First-principles data

- Cs2Mg2KTlTe4 (space group Cm), +4.5% shear strain between [100] and [010]: revPBE0 calculated minimum direct band gap 3.353 eV
- Ba2GaO3Br (space group P4/nmm), at 6 GPa: r²SCAN me* 0.40 m_e
- Au4AgSb (space group Cmmm, no. 65): r²SCAN crystal density 14.92 g/cm3, mean NN distance 2.891 Å, a 5.038 Å, cell parameter along the b axis 9.074 Å, cell parameter along the c axis 4.955 Å, mean distance between the antimony site and the 14 closest atoms 3.119 Å
- bismite (Bi2O3): SevenNet-l3i5 (machine-learned potential) volume per atom 17.1 Å³/atom; vs observed: volume 16.47 Å³/atom (diffraction)
- BaSrHf2O6 (space group P4/mmm, no. 123): mBJ (remark: doubtful) reciprocal of the direction-averaged inverse hole effective mass 1.488 m_e
- C10H8P3O6V (space group C2, no. 5): HSE06+D3(BJ) (remark: doubtful) me* 2.58 m_e
- ZrPtS4 (space group P2/m), +1% uniaxial strain along [001]: rVV10 calculated minimum direct band gap 0.823 eV
- Ba2CoZnSe6 (space group Fm-3m, no. 225): PBEsol volume per atom 23.7 Å³/atom
- V5S2 (space group I4/mmm): LDA DOS near EF (about ±0.2 eV) 0.826 states/eV per atom
- Mg3Se2S (space group Pm, no. 6): mBJ calculated minimum direct band gap 4.223 eV
- Al4Se4TeS (space group Pmm2, no. 25), ε_biax = +1.5% in the (100) plane: r²SCAN a 7.102 Å, cell parameter along the b axis 7.246 Å, cell parameter along the c axis 11.18 Å, crystal density 3.369 g/cm3, mean NN distance 2.377 Å, minimum distance from Al to its nearest neighbors 2.219 Å
- Ag2CdGeS3Te (space group Pc, no. 7): HSE06 configurational energy (Cm ordering taken as zero) -1.479 meV atom⁻¹
- KNaMnH6 (space group I-4m2, no. 119): AM05 maximum atom-resolved spin moment 2.998 μ_B
- Mn2Ge (space group P63/mmc, no. 194), without spin polarization: HSE12s DOS near EF (about ±0.4 eV) 0.729 states/eV per atom
- BaSr2Ti3O9 (space group P4/mmm, no. 123), biaxially strained by +3% in the (100) plane, cell otherwise fixed: HSE06 calculated minimum direct band gap 3.399 eV
- CuAl3P2Te2 (space group P-4m2): r²SCAN bulk elastic modulus 72 GPa
- C4H5BrClN3 (space group P-1): HSE06+D3 calculated E_gap 3.52 eV
- MgHgMn2Te4 (space group R3m, no. 160): r²SCAN (remark: not the ground state) me* 0.09 m_e
- Ni2SiO4 spinel, -1% axial strain in the [111] direction: PBEsol+DMFT largest persistent d-electron local moment in the paramagnet 1.878 μ_B, largest instantaneous d-shell moment m_inst 1.910 μ_B
- MnCoP (space group P-62m): PBEsol+DMFT largest persistent d-electron local moment in the paramagnet 2.583 μ_B, largest instantaneous d-shell moment m_inst 2.993 μ_B
- NaZnCdInS4 (space group P1), P1 order with 60% unlike pairs: HSE06 (remark: doubtful: this method may have relaxed the cell to another structure than the given one) volume per atom 25.0 Å³/atom
- PtSi2O4 (space group P21/c, no. 14): CAM-B3LYP onset energy of strong light absorption (abs. coeff. 10/μm) 5.736 eV, reflectivity at 589 nm 11.24 %, n at 589 nm 2.009, imaginary part of the refractive index at 589 nm 0.000, n at 193 nm 2.356, imaginary part of the refractive index at 193 nm 0.156
- Ba5Ga5Sn (space group P-6m2, no. 187), ε_biax = +1.2% in the (0001) plane: PET-OMAD-S (machine-learned potential) volume per atom 30.4 Å³/atom
- SrZn3Ga (space group I4mm, no. 107): HSE06 DOS near EF (about ±0.2 eV) 0.349 states/eV per atom